## K4NbS12Ta3 [#160]
HSE06@PBE results
calculated band gap: 1.07 eV

## Fe6ZnHgC2 [Fm-3m]
GGA-PBEsol results
calculated band gap: 0.00 eV

## α-CsPbI3 [Pm-3m]
HSE06@PBE results
calculated band gap: 1.78 eV

## Ti2SiGe [C2/m], (100) surface, 6.5 Å film
GGA-PBE results
calculated band gap: 0.00 eV

## alpha-MoO3 [Pnma], sheet, 2 layers
optB88-vdW results
calculated band gap: 1.72 eV
measured: bulk MoO3 (Pnma): optical gap 3.1 eV (commercial sample, approximate, optical absorption edge)

## Al3GaO6 [#8]
GGA-PBE results
calculated band gap: 3.68 eV
measured: Al3GaO6 (alloy, R-3c): band gap 7.88 eV (film, XPS energy-loss onset)

## MoTe8Zr [#89], (100) surface plane, slab thickness = 6.6 Å
GGA-PBE results
calculated band gap: 0.00 eV

## LuF3 [P-3m1], (10-10) surface, 13.4 Å film
HSE06@PBE results
calculated band gap: 9.50 eV

## HfZrO4 [P21/m], (010) surface, 7.2 Å film
HSE06@PBE results
calculated band gap: 5.43 eV

## Ba2ClP [#166], (11-20) surface plane, slab thickness = 11.4 Å
HSE06@PBE results
calculated band gap: 1.47 eV

## Sb4Se3Te3 [#8], two-dimensional structure, 3-layer
HSE06@PBE results
calculated band gap: 0.41 eV
measured: bulk Sb2Se1.5Te1.5 (alloy): optical gap 0.09 eV (optical properties)

## As3GaIn2 [#156], (11-20) surface plane, slab thickness = 8.4 Å
GGA-PBEsol results
calculated band gap: 0.96 eV